At the LDA level, a sheet of HfTe2 shows a nearest-neighbor distance averaged over all atoms of 2.837 angstrom, a thickness excluding van der Waals radii of 3.543 angstrom, a unit-cell edge length a of 3.839 angstrom and an average Hf-site bond length (6 nearest neighbors) of 2.837 angstrom.
According to optB88-vdW, Ag2Au3In2Sn3 [Pm] (remark: doubtful: it includes the strain energy of another functional's geometry) has an E_form of 0.04 eV atom⁻¹.
According to r2SCAN, eta-Cu2In has a V/N of 14.9 Å3/atom.
According to LDA, rock-salt LiCl [Fm-3m] (+4.5% biaxial strain in the (110) plane) has a lowest zone-centre optic mode frequency (negative when imaginary) of 122.2 cm^-1, a relative permittivity ε_r (electronic contribution, averaged over directions) of 3.094 and a polarization-averaged long-wavelength refractive index of 1.759. In experiments on unstrained LiCl (Fm-3m), the refractive index is 1.646 (extrapolated to infinite wavelength). In experiments on unstrained LiCl (NaCl type, Fm-3m), the electronic permittivity is 2.7 (infrared reflectivity oscillator fit).
At the MACE-MPA-0 (machine-learned potential) level, BiRuO3 [R3c] (-1.5% biaxial strain in the (0001) plane) (remark: doubtful: it relaxed to a cell whose proportions differ from the given one's by over 8%) shows a V/N of 12.7 Å3/atom.
At the optB88-vdW level, AuAsF4 [Cmmm] shows a m_h* (harmonic average over directions) of 0.960 m_0.
According to PBE, Mg4O8SiZr [C2/m] has an effective mass of electrons of 0.44 m_0.
According to r2SCAN, BaCaTi2O6 [Fm-3m] (-0.75% biaxial strain in the (111) plane) has a total energy per atom referenced to zero strain of 1.689 meV per atom and a mean in-plane stress σ_∥ (positive = tensile) of -3.008 GPa.
At the SevenNet-0 (machine-learned potential) level, CaCu5-type Cu5Gd (+1% strain applied along the [11-20] axis) shows a V/N of 15.2 Å3/atom. Experiment gives unstrained Cu5Gd (P6/mmm) a volume of 14.96 Å³/atom (diffraction).
At the PET-OMat-S (machine-learned potential) level, As5Ga7P2 [R3m] shows an incompressibility of 64 GPa.
At the PBEsol level, SrAgNiAs2 [I-4m2] (+1% biaxial strain in the (001) plane) shows a density of states N(E) averaged over approximately E_F ± 0.2 eV of 0.359 states/eV per atom, a total energy per atom referenced to zero strain of 1.015 meV per atom and a mean in-plane stress σ_∥ (positive = tensile) of 0.944 GPa.
At the PBEsol level, AlAs3In2 [Cc] shows an E_form of -0.27 eV atom⁻¹.
At the GW (G0W0 from PBE) level, cubic lead titanate shows a theoretical energy band gap of 3.05 eV.
According to PBE, GaAlSb2 [P-4m2] (at 2 GPa) has a theoretical minimum direct band gap of 0.546 eV.
At the r2SCAN level, MgO10Sn4Zn [Amm2] (+1% equibiaxial strain in (001)) shows a longest Zn bond length in the first coordination shell of 2.357 angstrom and an ε_zz (z normal to the (001) plane) of -0.763 %.
According to PBE+U, cubic SrTiO3 [Pm-3m] has a V/N of 12.4 Å3/atom. Measurements on SrTiO3 (Pm-3m) find a volume of 11.91 Å³/atom (diffraction).